Simulation summary

* demicheleite-(I) (bismuth sulfoiodide): r²SCAN+D3(BJ) atomic volume 31.1 Å³ per atom [expt.: volume 29.62 Å³/atom (diffraction)]
* PdNiP (P31m), neutral C interstitial, 27-atom cell, from the pure elements: GGA-PBE (remark: doubtful: it includes the strain energy of another functional's geometry) defect formation energy 4.75 eV
* ilmenite-type zinc metastannate (R-3), neutral oxygen interstitial (O(i)), 40-atom simulation cell: HSE06@PBE computed maximum bandgap in the neighbourhood of the Fermi energy 2.566 eV, computed E_gap (HOMO-LUMO) 2.566 eV [expt.: undoped ZnSnO3 (R-3): band gap 3.7 eV (powder, optical absorption)]
* Ag2S (silver sulfide) (Cmcm), (100) slab, slab thickness = 9.3 Å: GGA-PBE (remark: doubtful: it includes the strain energy of another functional's geometry) specific surface energy 0.21 J/m²